Q: What does DFT (PBEsol) give for double perovskite strontium copper tellurate?
A: The cell volume per atom is 12 A^3/atom.
In the lab, it shows a volume of 12.49 Å³/atom (diffraction).